First-principles data

MnGaCrO₅ (Cc, #9) by r2SCAN+U => site magnetic moment (max.) 2.50 μB, volume magnetization μ_0M 0.00 T, energy of the lowest non-ferromagnetic order relative to the ferromagnetic state -5 meV per magnetic atom
GdNi (Cmcm, #63) by r²SCAN => site magnetic moment (max.) 7.16 μB, volume magnetization μ_0M 2.13 T, absolute DOS spin polarization at E_F 12 %, energy of the lowest non-ferromagnetic order relative to the ferromagnetic state 9 meV per magnetic atom; vs measured: net moment = 3.6 μB/atom
Li₂US₃ (C2/m, #12) by r²SCAN (remark: the magnetic order is undecided) => site magnetic moment (max.) 1.91 μB, volume magnetization μ_0M 0.19 T, absolute DOS spin polarization at E_F 100 %, energy of the lowest non-ferromagnetic order relative to the ferromagnetic state 1 meV per magnetic atom
pentlandite-type Co₈PdS₈ by r²SCAN (remark: the magnetic order is undecided) => site magnetic moment (max.) 0.57 μB, volume magnetization μ_0M 0.00 T, absolute DOS spin polarization at E_F 0.0 %, energy of the lowest non-ferromagnetic order relative to the ferromagnetic state -4 meV per magnetic atom
Nb2FeC (P63/mmc) by PBE => site magnetic moment (max.) 1.94 μB, volume magnetization μ_0M 0.36 T, absolute DOS spin polarization at E_F 24 %, energy of the lowest non-ferromagnetic order relative to the ferromagnetic state 12 meV per magnetic atom
CaTcO3 (Pnma) by HSE06 => site magnetic moment (max.) 1.63 μB, volume magnetization μ_0M 0.00 T, energy of the lowest non-ferromagnetic order relative to the ferromagnetic state -198 meV per magnetic atom
Mn₄CSe₂ (I4₁22, #98) by r²SCAN => site magnetic moment (max.) 3.62 μB, volume magnetization μ_0M 0.00 T, energy of the lowest non-ferromagnetic order relative to the ferromagnetic state -249 meV per magnetic atom
CoTa₂O₆ (P4₂/mnm, #136) by PBE => site magnetic moment (max.) 2.49 μB, volume magnetization μ_0M 0.00 T, energy of the lowest non-ferromagnetic order relative to the ferromagnetic state -7 meV per magnetic atom
Gd₃InN (Pm3̄m, #221) by PBE => site magnetic moment (max.) 6.86 μB, volume magnetization μ_0M 0.00 T, absolute DOS spin polarization at E_F 0.0 %, energy of the lowest non-ferromagnetic order relative to the ferromagnetic state -1 meV per magnetic atom
Ca4IrO6 (R-3c) by r²SCAN (remark: the magnetic order is undecided) => site magnetic moment (max.) 0.46 μB, volume magnetization μ_0M 0.08 T, absolute DOS spin polarization at E_F 100 %, energy of the lowest non-ferromagnetic order relative to the ferromagnetic state 4 meV per magnetic atom; vs measured: ordered moment = 0.42 μB (for Ir, taking the moments' arrangement from a calculation, at 4 K, by neutron diffraction, on a powder)
LiEuAlO₃ (Cc, #9) by r²SCAN => site magnetic moment (max.) 6.63 μB, volume magnetization μ_0M 1.06 T, energy of the lowest non-ferromagnetic order relative to the ferromagnetic state 3 meV per magnetic atom
K3Cu2F7 (I4/mmm) by r²SCAN => site magnetic moment (max.) 0.74 μB, volume magnetization μ_0M 0.00 T, absolute DOS spin polarization at E_F 0.0 %, energy of the lowest non-ferromagnetic order relative to the ferromagnetic state -13 meV per magnetic atom
CaMn₂Sb₂ (I4₁md, #109) by HSE06 => site magnetic moment (max.) 4.38 μB, volume magnetization μ_0M 0.00 T; vs measured: CaMn2Sb2 (P-3m1): ordered moment = 3.38 μB (for Mn, by neutron diffraction, on a powder, where another study found 2.8 μB)
UN (R3̄m, #166) by r²SCAN => site magnetic moment (max.) 1.55 μB, volume magnetization μ_0M 0.00 T, absolute DOS spin polarization at E_F 0.0 %, energy of the lowest non-ferromagnetic order relative to the ferromagnetic state -16.6 meV per magnetic atom; vs measured: UN (phase not stated): ordered moment = 0.75 μB (for U, 12 K, neutron diffraction)
Mn2GeP (P-6m2) by r²SCAN => site magnetic moment (max.) 3.18 μB, volume magnetization μ_0M 0.00 T, absolute DOS spin polarization at E_F 0.0 %, energy of the lowest non-ferromagnetic order relative to the ferromagnetic state -39 meV per magnetic atom
CrVF₄ (P2₁/c, #14) by r2SCAN+U => site magnetic moment (max.) 3.12 μB, volume magnetization μ_0M 1.16 T, energy of the lowest non-ferromagnetic order relative to the ferromagnetic state 2.2 meV per magnetic atom
Mo2Fe3Si (P63/mmc) by r²SCAN => site magnetic moment (max.) 2.48 μB, volume magnetization μ_0M 1.13 T, absolute DOS spin polarization at E_F 9 %, energy of the lowest non-ferromagnetic order relative to the ferromagnetic state 15 meV per magnetic atom
K₄Mn₃F₁₂ (I4/mmm, #139) by PBE => site magnetic moment (max.) 3.61 μB, volume magnetization μ_0M 0.00 T, energy of the lowest non-ferromagnetic order relative to the ferromagnetic state -13 meV per magnetic atom
VBr₂ (Pnn2, #34) by r2SCAN+rVV10 => site magnetic moment (max.) 2.55 μB, volume magnetization μ_0M 0.00 T, energy of the lowest non-ferromagnetic order relative to the ferromagnetic state -105 meV per magnetic atom
Li₂MnF₄ (C2/m, #12) by PBE+U => site magnetic moment (max.) 4.29 μB, volume magnetization μ_0M 0.00 T, energy of the lowest non-ferromagnetic order relative to the ferromagnetic state -7 meV per magnetic atom
EuSi(PO₄)₂ (C2/m, #12) by r²SCAN (remark: the magnetic order is undecided) => site magnetic moment (max.) 6.83 μB, volume magnetization μ_0M 0.58 T, energy of the lowest non-ferromagnetic order relative to the ferromagnetic state 0.0 meV per magnetic atom
Fe₃NiSb₄ (P6₃/mmc, #194) by r²SCAN => site magnetic moment (max.) 2.48 μB, volume magnetization μ_0M 0.16 T, absolute DOS spin polarization at E_F 6 %, energy of the lowest non-ferromagnetic order relative to the ferromagnetic state -87 meV per magnetic atom
YbOBr (Pmmn, #59) by r2SCAN+D4 (remark: the magnetic order is undecided) => site magnetic moment (max.) 0.91 μB, volume magnetization μ_0M 0.17 T, energy of the lowest non-ferromagnetic order relative to the ferromagnetic state 0.0 meV per magnetic atom
Tl₂NiCrCl₆ (P4/mmm, #123) by r2SCAN+U => site magnetic moment (max.) 3.45 μB, volume magnetization μ_0M 0.10 T, absolute DOS spin polarization at E_F 100 %, energy of the lowest non-ferromagnetic order relative to the ferromagnetic state -15 meV per magnetic atom
BaMn₃CuAs₃ (Cmmm, #65) by r²SCAN => site magnetic moment (max.) 3.95 μB, volume magnetization μ_0M 0.00 T, energy of the lowest non-ferromagnetic order relative to the ferromagnetic state -364 meV per magnetic atom
Li₂CoTcO₄ (C2, #5) by r2SCAN+U => site magnetic moment (max.) 2.56 μB, volume magnetization μ_0M 0.47 T
Er₅Ga₃ (P6₃/mcm, #193) by r²SCAN (remark: 4f moments left out) => site magnetic moment (max.) 0.06 μB, volume magnetization μ_0M 0.05 T, absolute DOS spin polarization at E_F 0.0 %
FeVWO₇ (R3, #146) by r2SCAN+U => site magnetic moment (max.) 3.77 μB, volume magnetization μ_0M 0.00 T, energy of the lowest non-ferromagnetic order relative to the ferromagnetic state -12 meV per magnetic atom
CrMn₃P₄ (Pm, #6) by PBE => site magnetic moment (max.) 1.60 μB, volume magnetization μ_0M 0.67 T, absolute DOS spin polarization at E_F 36 %, energy of the lowest non-ferromagnetic order relative to the ferromagnetic state 17 meV per magnetic atom
TiVS₂ (P6̄m2, #187) by r²SCAN => site magnetic moment (max.) 1.76 μB, volume magnetization μ_0M 0.00 T, absolute DOS spin polarization at E_F 0.0 %, energy of the lowest non-ferromagnetic order relative to the ferromagnetic state -119 meV per magnetic atom
Sm₄YbNi₂B₆ (R3̄m, #166) by r²SCAN (remark: 4f moments left out; the magnetic order is undecided) => site magnetic moment (max.) 0.18 μB, volume magnetization μ_0M 0.01 T, absolute DOS spin polarization at E_F 25 %, energy of the lowest non-ferromagnetic order relative to the ferromagnetic state 0.0 meV per magnetic atom
Co₂TaSn (Fm3̄m, #225) by r²SCAN => site magnetic moment (max.) 1.45 μB, volume magnetization μ_0M 0.60 T, absolute DOS spin polarization at E_F 90 %, energy of the lowest non-ferromagnetic order relative to the ferromagnetic state 44 meV per magnetic atom